Computed values

Within rev-vdW-DF2, trigonal NbAl4C4 (space group P-3m1) is found to have a density of states N(E) averaged over approximately E_F ± 0.4 eV of 0.136 states/eV per atom.

Within SevenNet-l3i5 (machine-learned potential), cubic SnFeRu2 (space group Fm-3m) is found to have an E_f of 0.03 eV per atom.

rhombohedral LaBa2SbO6 (space group R-3) was studied in revTPSS (remark: doubtful: it includes the strain energy of another functional's geometry), where its E_f equals -2.69 eV per atom.

B2 W0.5Mo0.5 (space group Pm-3m) (uniaxial strain ∥ [111]: -4.5%) was studied in EAM (force field) (remark: without LO-TO splitting), where its maximum zone-center phonon frequency (no LO-TO splitting) equals 250 cm-1.

Zn2SSe (space group R3m) was studied in PBE+D3 (remark: doubtful: it includes the strain energy of another functional's geometry), where its ΔE vs. P-4m2 order equals 3.029 meV atom⁻¹.

Within HSE06 hybrid DFT, CsCl-type LiCl is found to have a calculated electronic band gap of 5.62 eV. In the lab, LiCl (Fm-3m) shows a band gap of 9.4 eV.

Within GGA-PBE, orthorhombic ordered WSe0.5Te1.5 (space group Imm2) (remark: doubtful) is found to have an effective mass of electrons of 0.47 mₑ.

rhombohedral ordered In0.5GaAl0.5S3 (space group R3) was studied in GGA-PBE, where its effective mass of electrons equals 0.11 mₑ.

monoclinic ordered AlTe0.5Se0.25S0.25 (space group Pm) was studied in PBE0, where its calculated electronic band gap equals 2.84 eV.

orthorhombic PNbSe4 (space group Cmmm) was studied in GGA-PBE, where its cell volume per atom equals 23.6 Å^3/atom.

orthorhombic Ti2PbBaO6 (space group Pmm2) (cell parameters taken from BaPbZr2O6) was studied in PBEsol+U (remark: doubtful), where its direction-averaged hole mass m_h (harmonic mean) equals 1.308 mₑ.

Within GFN1-xTB (tight binding), cubic ordered Sn0.125Si0.375Ge0.5 (space group P-43m) (-2.25% (111) biaxial strain) is found to have an energy relative to the unstrained structure of 10.62 meV atom⁻¹ and a half-trace of the in-plane stress tensor (compression negative) of -3.078 GPa.

Within r2SCAN meta-GGA, orthorhombic ordered In0.25Ga0.75As0.5Sb0.5 (space group Amm2) (+4.5% (010) biaxial strain) is found to have an a of 4.430 Å, a lattice parameter b of 8.340 Å, a cell length c of 12.59 Å, a D_calc of 5.121 g cm⁻³, a nearest-neighbor distance averaged over all atoms of 2.605 Å and a shortest center-to-vertex distance in the Sb coordination polyhedron of 2.633 Å.

rhombohedral perovskite NbKO3 was studied in GGA-PBE, where its effective mass of electrons equals 1.02 mₑ.

monoclinic ordered Hf0.25Zr0.25Ti0.5O2 (space group C2/m) (+1% (100) biaxial strain) was studied in HSE06 hybrid DFT, where its calculated electronic band gap equals 3.57 eV.

Within MACE-MPA-0 (machine-learned potential), Ca2TiPbO6 (space group P4/mmm) is found to have a cell volume per atom of 13.5 Å^3/atom.

Within PBE+D3(BJ), monoclinic PtTaSe4 (space group C2/m) is found to have a shortest center-to-vertex distance in the Ta coordination polyhedron of 2.574 Å and a first-shell Ta bond distance (max.) of 2.600 Å.

trigonal ordered WS0.75Se1.25 (space group P3m1) was studied in DFT-LDA, where its effective mass of electrons equals 0.50 mₑ.

Within PBE+D3(BJ), monoclinic WZrSe2Te2 (space group P2/m) is found to have a calculated electronic band gap of 0.00 eV.

Within GGA-PBE, monoclinic Y4As3F3 (space group P2/m) is found to have a bulk modulus K of 66 GPa.

Within DFT-LDA, monoclinic Ga3In2AlN6 (space group Cm) (uniaxial strain ∥ [100]: +1%) is found to have a direction-averaged hole mass m_h (harmonic mean) of 0.381 mₑ, an energy relative to the unstrained structure of 0.905 meV atom⁻¹ and a σ_uniaxial (tensile > 0) of 2.363 GPa.

Within DFT-LDA, hexagonal Ge5C (space group P-62m) is found to have a calculated electronic band gap of 0.00 eV.

Within SCAN, trigonal WNbTiC3 (space group P3m1) is found to have a calculated electronic band gap of 0.00 eV.

Within GGA-PBEsol, tetragonal Pb2RbI5 (space group I4/mcm) (P = 4 GPa) is found to have a cell volume per atom of 32.5 Å^3/atom.